First-principles data

Task: estimate the HSEsol result for Ge2ZrTiO6 [Fm-3m].
Answer: calculated band gap 2.69 eV

Q: What does PBEsol give for Rb4Br3Cl [Im-3m]?
A: The hole mass (harmonic mean over directions) is 1.064 m_e, the shear modulus (Hill average) is 10.14 GPa, the Young's modulus (Hill average) is 25.53 GPa, the elastic constant C11 is 38.65 GPa and the elastic constant C12 is 7.15 GPa.

Q: What does PBEsol give for Sn5OSe4 [I4/mmm]?
A: The energy of formation is -0.46 eV/atom.

Task: estimate the PBE result for AgCa [Cmcm] (ε_biax = +0.5% in the (001) plane).
Answer: density of states within about 0.2 eV of the Fermi level 0.596 states/eV per atom, mean Fermi velocity 5.548 10⁵ m/s, energy relative to the unstrained cell 0.130 meV/atom and mean in-plane stress, positive in tension 0.256 GPa

Q: What does PBEsol give for TiZrHf2O8 [P-42m] (uniaxially strained by +1.5% along [100]) (remark: doubtful)?
A: The mean electron mass is 2.13 m_e.

Task: estimate the PBE result for Tl2V3Ti3C2 [P-4m2].
Answer: volume 14.5 Å³/atom

Q: What does HSE06@PBE give for TaLi7O6 [R3]?
A: The calculated smallest direct gap is 6.534 eV.

Q: What does GFN1-xTB (tight binding) give for tetragonal PtS (ε_biax = +1.5% in the (100) plane)?
A: The volume is 18.7 Å³/atom.
Experiment gives unstrained PtS (P42/mmc) a volume of 18.36 Å³/atom (diffraction).

Q: What does PET-OMat-S (machine-learned potential) give for SnGeSiS6 [Cc] (P = 2 GPa)?
A: The volume is 23.6 Å³/atom.

Q: What does PBEsol give for ZnCu2GeTe4 [I-42m] (uniaxially strained by +3% along [001])?
A: The mean transverse strain is -1.096 %.

Task: estimate the PBE result for Ba3SnTi2O9 [P4/mmm] (+1.6% uniaxial strain along [001], other dimensions held).
Answer: mean electron mass 0.67 m_e

Task: estimate the r2SCAN+rVV10 result for GeSSe [P3m1].
Answer: elastic constant C33 34.70 GPa, elastic constant C44 9.13 GPa and Poisson's ratio (Hill average) 0.251

Task: estimate the PBEsol result for Nb2AsP [Pc] (ε_biax = -1.5% in the (001) plane).
Answer: volume 16.1 Å³/atom

Q: What does MACE-MPA-0 (machine-learned potential) give for rock-salt CsBr [Fm-3m] (biaxially strained by -4.5% in the (001) plane, cell otherwise fixed)?
A: The lowest optical phonon at the zone centre (negative if imaginary) is 69.79 cm⁻¹.

Q: What does PBE+D3(BJ) give for WNbS2Se2 [P3m1] (ε_biax = +1% in the (0001) plane)?
A: The volume is 19.5 Å³/atom.

Q: What does r²SCAN give for V2SrGeO6 [Cc]?
A: The largest spin moment on one atom is 2.000 μB.

Q: What does rev-vdW-DF2 give for Al2CTe [R3m] (shear strain of +3% between the [1-100] and [0001] directions) (remark: without LO-TO splitting)?
A: The top optical phonon is 677 cm-1.

Q: What does HSEsol give for SrTiO3 [R3m]?
A: The calculated smallest direct gap is 3.761 eV.
As measured, SrTiO3 (cubic perovskite, Pm-3m) has a smallest direct gap of 3.77 eV (single crystal, 300 K, spectroscopic ellipsometry).

Task: estimate the PBEsol result for GeSi4 [R3m] (+3% uniaxial strain along [11-20]).
Answer: mean transverse strain -0.652 %

Q: What does LDA give for Pt2SSeTe2 [Pm]?
A: The density of states within about 0.2 eV of the Fermi level is 0.332 states/eV per atom.

Task: estimate the PBE result for SiGe5N8 [Pm].
Answer: volume 12.3 Å³/atom

Q: What does GLLB-SC give for SbI3 [P6_3] (uniaxially strained by -3.6% along [11-20])?
A: The hole mass (harmonic mean over directions) is 2.277 m_e.

Task: estimate the LDA result for Sn3Ag2Au3Pd4 [P-3m1].
Answer: density of states within about 0.4 eV of the Fermi level 0.403 states/eV per atom

Q: What does PBEsol give for VMnBa2Sb4 [I-4m2] (ε_biax = +3% in the (001) plane) (remark: not the ground state)?
A: The net moment is 0.62 μB/atom.